Within r2SCAN, scandium nitride (Sc6N5) (space group C2/m) is found to have an elastic shear modulus of 137 GPa and a Young's modulus (Y) of 325 GPa.
Within r2SCAN+rVV10, lanthanum lead selenide (La2PbSe) (space group P4/mmm) is found to have a net magnetization of 0.0 Bohr magnetons per atom.
Al1 H1 S1 (space group R3m) was studied in HSE06+D3 (remark: with a line 89% as strong at 509 cm⁻¹), where its strongest IR-active phonon frequency from the HSE06 hybrid functional equals 401 1/cm.
Within r2SCAN, Ge12 In3 K3 Si8 (space group Pm-3n) is found to have an elastic shear modulus of 41 GPa and a Young's modulus (Y) of 100 GPa.
Within r2SCAN, the (001) surface of terbium iron arsenide (Tb5Fe12As7) (space group P4/mmm) is found to have a surface energy σ of 0.7 J/m2.
Within r2SCAN, zinc gold oxide (ZnAu2O4) (space group C2/m) (temperature: 300) is found to have a lattice thermal conductivity along [001] at 300 K obtained by solving the BTE with r2SCAN force constants of 11.26 W/m-K.
Within r2SCAN, As2 Si2 Te2 Zn1(211) (space group P-42_1m) is found to have a surface energy σ of 0.5 J/m2.
Within r2SCAN, scandium arsenide (Sc4As3) (space group I-43d) is found to have a net magnetization of 0.4 Bohr magnetons per atom.
rubidium lithium mercury fluoride (Rb2LiHgF6) (space group Fm-3m) was studied in r2SCAN, where its spin polarization of the current (negative for minority spin) equals -100 %, its minimum directional plasma frequency equals 1.04 eV, its largest plasma energy ħω_p along any direction equals 1.04 eV, its ρλ equals 58.7 10⁻¹⁶ Ω m², its ρ0λ along the optimal transport axis equals 58.7 10⁻¹⁶ Ω m² and its ρλ along the worst axis equals 58.7 10⁻¹⁶ Ω m².
barium lanthanum niobium oxide (Ba2LaNbO6) (space group P2_1/c) was studied in HSE06, where its theoretical smallest direct gap equals 4.68 eV.
Within HSE06, CeGeO4 (space group I41/a) is found to have a ΔEf of -2.6 eV/atom.
The (111) surface of osmium germanide (OsGe2) (space group C2/m) was studied in r2SCAN, where its work function Φ equals 4.8 eV.
Within r2SCAN, sodium iron sulfide (NaFeS2) (space group C2/c) is found to have a ΔEf of -0.9 eV/atom.
delafossite AgAlO2 (space group R-3m) was studied in r2SCAN, where its net magnetization equals 0.0 Bohr magnetons per atom.
cesium copper niobium telluride (Cs2CuNbTe4) (space group Fddd) was studied in r2SCAN, where its r2SCAN-BTE phonon thermal conductivity at 300 K, maximised over all directions equals 0.79 W/m-K.
copper cadmium zinc oxide (Cu4CdZnO8) (space group P2/c) was studied in r2SCAN, where its elastic shear modulus equals 55 GPa and its Young's modulus (Y) equals 148 GPa.
Within r2SCAN, the Nb-Mo-Pt-In compound Nb6Mo3PtIn2 (space group P4_2/mmc) is found to have a net magnetization of 0.0 Bohr magnetons per atom.
Within r2SCAN, Li1 N4 Ti1 V1 Zn1(101) (space group Pc) is found to have a surface energy σ of 1.7 J/m2.
Within r2SCAN, beryllium zinc tin arsenide (BeZnSn2As4) (space group I-4) is found to have a volume of 24 Å³ per atom.
post-perovskite CaPtO3 was studied in r2SCAN, quasi-harmonic to first order, where its average linear CTE at 300 K (r2SCAN) equals 7.4 ppm/°C, its linear thermal expansivity α averaged from 300 K to 1000 K using the r2SCAN meta-GGA equals 8.9 ppm/°C, its thermodynamic Gruneisen parameter γth at T = 300 K from the r2SCAN meta-GGA equals 1.32 and its thermal pressure coefficient αK_T at 300 K calculated with r²SCAN equals 3.61 MPa/K. As measured, CaPtO3 (Cmcm) has a Grüneisen parameter of 1.16 (291 K, expansion and compression by neutron powder diffraction).
Within r2SCAN+rVV10, O6 Se2 Te1 (space group Pa-3) is found to have a volume of 17 Å³ per atom.
Within HSE06, Al3 As3 Mn1 Se1 Si2 (space group R3m) is found to have a ΔEf of -0.5 eV/atom.
Li3Ta3W2Fe5Ge5 (space group C2) was studied in Boltzmann transport at a constant relaxation time (r2SCAN's bands fitted to HSE06's, with spin-orbit coupling), where its conductivity effective mass m*c at 600 K for a hole concentration of 10²¹ cm⁻³ equals 1.20 m_0, its thermoelectric power for 10²¹ holes/cm³ at 600 K assuming a constant relaxation time equals 147 μV K⁻¹, its best-to-worst-axis S²σ ratio at 600 K, at the electron concentration that maximises the best-axis S²σ equals 1.4, its ratio of the maximum p-type power factor along the best axis to the worst-axis power factor at the same carrier concentration and 600 K equals 2.2, its Nv*K* at 600 K for an electron density of 10²¹ cm⁻³ equals 0.5 and its Fermi surface complexity factor at a hole concentration of 10²¹ cm⁻³ and 600 K equals 3.9.
O9 P3 Sc1 (space group Cc) was studied in HSE06, where its theoretical smallest direct gap equals 7.41 eV.